Computed values

formula	symmetry	case	experiment	method	result
caesium auride oxide (Cs3AuO)	P6_3/mmc	neutral V(O), 30-atom cell	-	r2SCAN meta-GGA	average outward movement of the atoms coordinating the defect site 0.330 Å; max. displacement of host atoms 0.358 Å
cubic zinc dioxide	-	Ge(Zn), 1 in 8	ZnO2 (Pa-3): band gap = 4.5 eV (nanostructure, optical measurement)	BLYP	calculated max. energy gap near EF 2.154 eV; calculated energy gap between occupied and unoccupied states 2.154 eV
Y3Pd2Sn3	P-62m	-	-	MACE-MPA-0 (machine-learned potential)	compression modulus 70 GPa
B2 RuV	-	In(V), 1 in 16	-	SevenNet-0 (machine-learned potential)	ΔE_sub 0.66 eV